First-principles data

According to DFT-LDA, tetragonal Cu6S2Se (I4/mmm) (remark: without LO-TO splitting) has a highest-frequency Γ mode without LO–TO splitting of 310 1/cm. At the GLLB-SC level, cubic MgTiRhGa (F-43m) shows a conduction-band effective mass of 1.10 m_0. At the r2SCAN meta-GGA level, orthorhombic ZrAuCu2 (Pmm2) shows an average DOS within approximately ±0.2 eV of the Fermi level of 0.494 states/eV per atom, a Fermi-surface average of v_F of 5.220 10⁵ m/s, a Drude plasma energy ħω_p averaged over directions of 5.176 eV and a directionally averaged resistivity–mean free path product of 10.98 10⁻¹⁶ Ω m². According to vdW-DF2, monoclinic SrHfV2O8 (C2/m) has a conduction-band effective mass of 1.29 m_0. At the r2SCAN meta-GGA level, tetragonal ZrTi3Co4Si4 (I4mm) shows an average volume per atom of 14 A^3/atom. According to rVV10, monoclinic In2Al4Se3S3 (Cm) has a hole conductivity effective mass (directional harmonic mean) of 0.834 m_0, a Voigt–Reuss–Hill shear modulus of 14.15 GPa, a VRH-averaged elastic modulus E of 36.22 GPa, an ω_max(Γ) of the simulation cell of 441.9 1/cm, a ΔH_mix relative to InAl2S3 (C2/m) and InAl2Se3 (C2/m) of -6.396 meV atom⁻¹ and a Poisson's ratio ν_H in the Hill approximation of 0.280. According to vdW-DF3-opt1, SiC (P-6m2) (+0.5% uniaxial strain along [11-20]) has an average volume per atom of 14 A^3/atom. In experiments on unstrained SiC (R3m), the volume is 10.36 Å³/atom (diffraction). At the r2SCAN+D3(BJ) level, rhombohedral Li2AgBiBr6 (R3) (+3% biaxial strain parallel to (0001)) shows a strain energy of 6.298 meV atom⁻¹ and a ⟨σ_∥⟩ (tension positive) of 1.208 GPa. At the HSE06 hybrid DFT level, orthorhombic MgZnO2 (Pmmn) (under an applied pressure of 4 GPa) shows a computed smallest valence-to-conduction band gap at the same k-point of 4.926 eV. Experimentally, MgZnO2 (alloy, P63mc) has a band gap of 4.5 eV (film). At the DFT-LDA level, rhombohedral Li3TaS3Te (R3m) shows a θ_D from elastic constants of 135.3 K. According to DFT (PBEsol), rhombohedral AgNaSn2F6 (R3) (remark: doubtful) has a hole conductivity effective mass (directional harmonic mean) of 2.366 m_0. At the r2SCAN meta-GGA level, monoclinic TaB3 (C2/m) shows an E_form of -0.5 eV per atom.